Calculations on cubic ScAgLi2 (Fm-3m, cubic) with HSE06 yield a computed band gap Eg of 0.00 eV.

Calculations on trigonal TiPt2S3Se3 (P3m1, trigonal) (on the lattice of ZrPt2S3Se3) with r2SCAN+rVV10 yield a computed band gap Eg of 0.40 eV.

With r2SCAN+D3(BJ), we obtain for rhombohedral Sb2Se2Te (R3m, rhombohedral) (+1.5% shear strain between [11-20] and [1-100]) a computed band gap Eg of 0.50 eV.

With PBEsol, we obtain for rhombohedral Pb7S3SeTe3 (R3m, rhombohedral) a computed band gap Eg of 0.27 eV.

With rev-vdW-DF2, we obtain for rhombohedral GaB4N2P3 (R3m, rhombohedral) a computed band gap Eg of 0.00 eV.

Calculations on tetragonal W5Ta (P4/mmm, tetragonal) with HSE06 yield a computed band gap Eg of 0.00 eV.

Calculations on tetragonal ordered Sn0.25Si0.75 (P-4m2, tetragonal) with HSE06 yield a computed band gap Eg of 0.63 eV.

With PBEsol, we obtain for tetragonal Fe3Ni2 (P4/mmm, tetragonal) (-0.8% uniaxial strain along [100]) a computed band gap Eg of 0.00 eV.

Calculations on trigonal BeSe (beryllium selenide) (P-3m1, trigonal) with M06-SX yield a computed band gap Eg of 3.97 eV. Experimentally, BeSe (adamantine, F-43m) has a band gap of 4.3 eV (300 K).

With LDA, we obtain for tetragonal barium tungstate (+6.75% shear strain between [001] and [110]) a computed band gap Eg of 4.69 eV.

Calculations on monoclinic C4H10Cl2N10Zn (C2/c, monoclinic) (+3.6% biaxial strain in the (001) plane) with PBEsol+D3(BJ) yield a computed band gap Eg of 4.39 eV.

With r2SCAN, we obtain for cubic Rb2AuTlF6 (Fm-3m, cubic) (on the lattice of Rb2AgTlF6) (remark: doubtful) a computed band gap Eg of 0.00 eV.

Calculations on In6WO12 (R-3) (+0.75% biaxial strain in the (11-20) plane) with HSE06 yield a computed band gap Eg of 3.60 eV.

With r2SCAN, we obtain for rhombohedral Ga6BAs7 (R3m, rhombohedral) (on the lattice of Al6BAs7) a computed band gap Eg of 0.16 eV.

With vdW-DF-cx, we obtain for monoclinic Cu2HgSnSSe3 (Cm, monoclinic) (-1% uniaxial strain along [001]) a computed band gap Eg of 0.00 eV.

With r2SCAN+rVV10, we obtain for hexagonal SnSSe (P6_3mc, hexagonal) a computed band gap Eg of 1.02 eV. Measurements on SnSSe (alloy, P-3m1) find a band gap of 1.59 eV (nanostructure, diffuse reflectance).

With AM05, we obtain for trigonal Cd2Zn4S5Te (P3, trigonal) (on the lattice of Mg2Zn4S5Te) a computed band gap Eg of 1.92 eV.

With r2SCAN, we obtain for orthorhombic AgCNS (Pnnm) (+2% biaxial strain in the (001) plane) a computed band gap Eg of 2.68 eV. Measurements on AgCNS (C2/c) find a band gap of 3.4 eV (powder, nanostructure, diffuse reflectance).

With LDA, we obtain for BaBiO3 (Pm-3m) (at 2 GPa) a computed band gap Eg of 0.00 eV.

With r2SCAN+rVV10, we obtain for orthorhombic W4Cr3ReSn4 (Amm2, orthorhombic) a computed band gap Eg of 0.00 eV.

Calculations on orthorhombic Co5SnAs2 (Immm, orthorhombic) with PBEsol+DMFT yield a computed band gap Eg of 0.00 eV.

With LDA, we obtain for cubic Cu3Al (Pm-3m, cubic) (on the lattice of Ni3Al) a computed band gap Eg of 0.00 eV.

Calculations on double perovskite strontium aluminum tantalate (-2% uniaxial strain along [110]) with TPSSh yield a computed band gap Eg of 4.47 eV.

With PBEsol, we obtain for trigonal Hf3Zr2VN6 (P3m1, trigonal) a computed band gap Eg of 0.00 eV.